How well do first-principles methods describe C18H12CrF6 (P-1)?

Volume. Calculations give 9.68 Å³/atom with r2SCAN+rVV10. Experiment gives 10.78 Å³/atom (293 K, diffraction).